First-principles data

GW (G₀W₀@PBEsol) run on barium metatitanate (Amm2), -0.75% uniaxial strain parallel to [001] finished: theoretical bandgap energy = 3.7 eV; vs experiment: unstrained BaTiO3 (perovskite, P4mm): band gap = 3.3 eV (approximate)
DFT (PBE) run on Au9Ag2CuIn3 (P3m1), external pressure of 8 GPa finished: atomic volume = 19 Å^3/atom
HSE06 hybrid DFT run on In6Se5S, 2D form finished: EA = 4.2 eV
DFT-LDA run on GeBiSbTe4 (R3m), -0.8% uniaxial strain parallel to [1-100] finished: atomic volume = 30 Å^3/atom
PBE+D3(BJ) run on Li4Mg (C2/m), +3% isotropic strain within the (001) plane finished: near-Fermi-level density of states (DOS, window half-width ≈ 0.2 eV) = 0.501 states/eV per atom
SevenNet-l3i5 (machine-learned potential) run on Re4Ag (I4/mmm) finished: arithmetic mean of the Voigt and Reuss shear moduli = 61.71 GPa, aggregate Young's modulus Y (VRH) = 172.4 GPa, elastic stiffness constant C11 = 395.1 GPa, elastic stiffness constant C12 = 176.2 GPa, elastic stiffness constant C13 = 250.3 GPa, elastic stiffness constant C33 = 363.8 GPa
GFN1-xTB (tight binding) run on GaAlInP3 (Cm) finished: energy measured from that of the P3m1 ordering with an unlike-pair fraction of 33% = -1.819 meV per atom
DFT (PBEsol) run on Magnéli phase V5O9 (P-1), +1.6% biaxial strain in the (001) plane finished: lattice parameter a = 5.525 Å, cell parameter along the b axis = 7.088 Å, lattice parameter c = 8.220 Å, volumetric mass density = 4.737 g/cm^3, avg. NN distance r_NN = 1.879 Å, d_min(V–first shell) = 1.802 Å; vs experiment: V5O9 (P-1): a = 5.467, b = 7.007 Å (X-ray diffraction, on the paper's own axes)
SevenNet-l3i5 (machine-learned potential) run on dilithium oxide (Pn-3m) finished: atomic volume = 12 Å^3/atom; vs experiment: Li2O (Fm-3m): volume = 8.19 Å³/atom (diffraction)
r2SCAN+D3(BJ) run on ordered GaP0.75As0.25 (P-4m2), -2.4% biaxial strain parallel to (001), zero out-of-plane strain finished: strain energy = 16.46 meV per atom, mean in-plane stress (negative in compression) = -5.488 GPa
DFT (PBE) run on HfZr2VN4 (Pmm2), -1.2% uniaxial strain parallel to [010] finished: theoretical bandgap energy = 0.0 eV
r2SCAN+rVV10 run on ordered Mg0.5Cd0.5 (Pm-3m) (remark: doubtful) finished: mean Fermi velocity ⟨v_F⟩ = 12.87 10⁵ m/s
DFT (PBEsol) run on ordered Sn0.5Si0.5O2 (P21/c), -1% uniaxial strain parallel to [100] finished: m_e* = 0.29 m_e
PET-OMat-S (machine-learned potential) run on Ti8CN3 (P2/m) finished: atomic volume = 13 Å^3/atom
PBE+D3 run on InGaS2 (P63mc) finished: bulk modulus B = 37 GPa
DFT (PBE) run on Ga3AlPAs3 (Amm2) finished: m_e* = 0.05 m_e
DFT (PBE) run on BaSrTi2O6 (Fm-3m), -3% biaxial strain in the (001) plane finished: volumetric mass density = 5.681 g/cm^3, avg. NN distance r_NN = 2.114 Å, d_min(Sr–first shell) = 2.733 Å, maximum distance from Sr to its first-shell neighbors = 2.809 Å, strain perpendicular to the (001) plane = 2.289 %
r2SCAN meta-GGA run on LuTa3O9 (P21/m), -2.25% isotropic strain within the (100) plane (remark: doubtful) finished: m_e* = 1.58 m_e
AM05 run on PdCd3 (Pm-3m) finished: theoretical bandgap energy = 0.0 eV
AM05 run on Lu6AuCd (Pm-3) (remark: doubtful: it includes the strain energy of another functional's geometry) finished: ΔE_f = -0.1 eV per atom
DFT (PBEsol) run on MoCu2Al (F-43m) finished: total magnetic moment per atom = 0.3 μ_B/atom
HSE06@PBE run on GeBiSbSe4, sheet (remark: doubtful) finished: EA = 4.7 eV
MACE-MPA-0+D3(BJ) (machine-learned potential) run on alpha-quartz silicon(IV) oxide finished: atomic volume = 13 Å^3/atom; vs experiment: volume = 12.54 Å³/atom (diffraction)
rev-vdW-DF2 run on PdWS3Se (P3m1), external pressure of 3 GPa finished: atomic volume = 18 Å^3/atom